Calculated properties

formula, space group, method, formation energy from the elements [eV atom⁻¹], experiment
M'-YTaO4, P2/c, PW91, -3.49, "formation enthalpy -2067 kJ/mol, or -3.571 eV/atom (M' monoclinic, powder, 298 K, oxide melt solution calorimetry with literature oxide enthalpies)"